Computed values

Calculations on CoCuP (space group F-43m) (on the lattice of CoCuAs) with optPBE-vdW (remark: doubtful) yield a longitudinal speed of sound in a polycrystal of 4.427 km/s, a transverse speed of sound in a polycrystal of 2.499 km/s and an elastic Debye temperature of 339.7 K.

With PET-OMat-S (machine-learned potential), we obtain for Cu2Sn3Pb (space group Pn-3m, No. 224) a longitudinal speed of sound in a polycrystal of 3.125 km/s, a transverse speed of sound in a polycrystal of 1.378 km/s and an elastic Debye temperature of 161.7 K.

Calculations on Np (space group P4/nmm, No. 129) with PBEsol yield a longitudinal speed of sound in a polycrystal of 3.908 km/s, a transverse speed of sound in a polycrystal of 2.101 km/s and an elastic Debye temperature of 268.1 K. As measured, Np (Pnma) has a longitudinal speed of sound of 3.34 km/s (polycrystal, 298 K, Ultrasonic pulse overlap), a transverse speed of sound of 2 km/s (polycrystal, 298 K, Ultrasonic pulse overlap) and a Debye temperature of 163 K (298 K, calorimetric).

Calculations on V3NiN (space group Pm-3m, No. 221) with MACE-MPA-0 (machine-learned potential) yield a longitudinal speed of sound in a polycrystal of 7.414 km/s, a transverse speed of sound in a polycrystal of 3.784 km/s and an elastic Debye temperature of 557.5 K.

With SevenNet-l3i5 (machine-learned potential), we obtain for Sr2MoCdO6 (space group Fm-3m, No. 225) a longitudinal speed of sound in a polycrystal of 5.084 km/s, a transverse speed of sound in a polycrystal of 1.629 km/s and an elastic Debye temperature of 226.6 K.

With MACE-MPA-0 (machine-learned potential), we obtain for NbCu7 (space group Fm-3m) a longitudinal speed of sound in a polycrystal of 4.778 km/s, a transverse speed of sound in a polycrystal of 2.265 km/s and an elastic Debye temperature of 321.9 K.

Calculations on CoSi (space group P213, No. 198) (same cell size and shape as VSi) with r2SCAN yield a longitudinal speed of sound in a polycrystal of 3.741 km/s, a transverse speed of sound in a polycrystal of 3.047 km/s and an elastic Debye temperature of 407.1 K. When unstrained CoSi (P213) is measured, the Debye temperature is 625 K (single crystal, from elastic constants, from measured low-temperature elastic constants).

With PBEsol, we obtain for Gd6GeTe3Se2 (space group C2/m) (remark: not the ground state) a longitudinal speed of sound in a polycrystal of 3.823 km/s, a transverse speed of sound in a polycrystal of 2.207 km/s and an elastic Debye temperature of 244.1 K.

With BEEF-vdW, we obtain for InAl3SbAs3 (space group Pmm2, No. 25) a longitudinal speed of sound in a polycrystal of 4.866 km/s, a transverse speed of sound in a polycrystal of 2.786 km/s and an elastic Debye temperature of 307.8 K.

With r2SCAN, we obtain for EuHg (space group Pm-3m, No. 221) a longitudinal speed of sound in a polycrystal of 2.596 km/s, a transverse speed of sound in a polycrystal of 1.436 km/s and an elastic Debye temperature of 155.3 K.

With PBEsol, we obtain for UPtCu4 (space group F-43m) a longitudinal speed of sound in a polycrystal of 4.562 km/s, a transverse speed of sound in a polycrystal of 2.312 km/s and an elastic Debye temperature of 321.2 K.

Calculations on TiIrO4 (space group Pmmm, No. 47) with PBEsol yield a longitudinal speed of sound in a polycrystal of 7.024 km/s, a transverse speed of sound in a polycrystal of 3.497 km/s and an elastic Debye temperature of 533.9 K.

Calculations on NaCl-type YSe with SevenNet-l3i5 (machine-learned potential) yield a longitudinal speed of sound in a polycrystal of 4.331 km/s, a transverse speed of sound in a polycrystal of 1.996 km/s and an elastic Debye temperature of 231.5 K.

Calculations on Pt7Ge (space group Fm-3m, No. 225) with PET-OMAD-S (machine-learned potential) yield a longitudinal speed of sound in a polycrystal of 3.999 km/s, a transverse speed of sound in a polycrystal of 1.586 km/s and an elastic Debye temperature of 217.0 K.

With vdW-DF-cx, we obtain for AgSnSb (space group F-43m, No. 216) a longitudinal speed of sound in a polycrystal of 3.072 km/s, a transverse speed of sound in a polycrystal of 0.949 km/s and an elastic Debye temperature of 108.0 K.

With MACE-MPA-0 (machine-learned potential), we obtain for MnPt2Li (space group Fm-3m, No. 225) (remark: not the ground state) a longitudinal speed of sound in a polycrystal of 3.760 km/s, a transverse speed of sound in a polycrystal of 1.565 km/s and an elastic Debye temperature of 218.6 K.

With CHGNet 0.3.0 (machine-learned potential), we obtain for Cs2TeBr6 (space group Fm-3m, No. 225) (same cell size and shape as Cs2TeI6) a longitudinal speed of sound in a polycrystal of 1.592 km/s, a transverse speed of sound in a polycrystal of 0.668 km/s and an elastic Debye temperature of 61.86 K.

With GFN1-xTB (tight binding), we obtain for Rh7Au (space group Fm-3m) a longitudinal speed of sound in a polycrystal of 4.420 km/s, a transverse speed of sound in a polycrystal of 2.021 km/s and an elastic Debye temperature of 276.9 K.

With SevenNet-l3i5 (machine-learned potential), we obtain for TaNiGa (space group F-43m, No. 216) a longitudinal speed of sound in a polycrystal of 4.263 km/s, a transverse speed of sound in a polycrystal of 1.358 km/s and an elastic Debye temperature of 184.0 K.

Calculations on HfFeCo4 (space group F-43m, No. 216) with PET-OMat-S (machine-learned potential) yield a longitudinal speed of sound in a polycrystal of 4.775 km/s, a transverse speed of sound in a polycrystal of 2.227 km/s and an elastic Debye temperature of 319.7 K.

With PET-MAD-S 1.6 (machine-learned potential), we obtain for AuGeSb (space group P213, No. 198) a longitudinal speed of sound in a polycrystal of 3.769 km/s, a transverse speed of sound in a polycrystal of 1.954 km/s and an elastic Debye temperature of 231.6 K.

Calculations on CrMn3 (space group Pm-3m) with MEAM (force field) yield a longitudinal speed of sound in a polycrystal of 5.271 km/s, a transverse speed of sound in a polycrystal of 2.368 km/s and an elastic Debye temperature of 343.1 K.

Calculations on Co4Pt5In (space group P4/mmm, No. 123) with PBEsol yield a longitudinal speed of sound in a polycrystal of 4.666 km/s, a transverse speed of sound in a polycrystal of 2.373 km/s and an elastic Debye temperature of 330.2 K.

With MACE-MPA-0 (machine-learned potential), we obtain for TiTaFeCo (space group F-43m, No. 216) a longitudinal speed of sound in a polycrystal of 4.943 km/s, a transverse speed of sound in a polycrystal of 2.265 km/s and an elastic Debye temperature of 316.6 K.